Computed values

At the TASK level, C6H2B2Cl2O4 (space group P-1) (under an applied pressure of 1 GPa) (remark: doubtful) shows a CBM effective mass of 2.61 m_0. At the r2SCAN+D3(BJ) level, C16H15 (space group P-1) (remark: doubtful) shows a CBM effective mass of 1.92 m_0. According to MACE-MPA-0+D3(BJ) (machine-learned potential), CdSr2Ba3O6 (space group C2) has an enthalpy of formation of -2.52 eV/atom. At the PBEsol level, PtNiNb5Ti (space group Pmm2) ((100)-plane biaxial strain: +1.5%) shows a V/N of 16.5 Å³/atom. At the r2SCAN level, Ga7P2Bi2Sb3 (space group R3m) (under an applied pressure of 4 GPa) shows a cell length a of 4.156 Å, a cell parameter along the c axis of 71.57 Å, a mass density of 6.203 g cm⁻³, an avg. NN distance rNN of 2.495 Å, a shortest center-to-vertex distance in the Sb coordination polyhedron of 2.567 Å and a longest center-to-vertex distance in the Sb coordination polyhedron of 2.615 Å. At the PBEsol level, URb2Br6 (space group Fm-3m) ((001)-plane biaxial strain: +1.5%) shows a largest atomic spin magnetic moment of 1.922 Bohr magnetons, a strain-induced change in total energy of 0.679 meV per atom and an average in-plane stress (tensile positive) of 0.212 GPa. According to r2SCAN+rVV10, SnO (space group Pmn21) ((100)-plane biaxial strain: -0.5%) has a V/N of 18.7 Å³/atom. As measured, unstrained SnO (P4/nmm) has a volume of 17.46 Å³/atom (diffraction). According to HSE06, Hf3VC3N (space group R3m) has a calculated E_gap of 0.00 eV.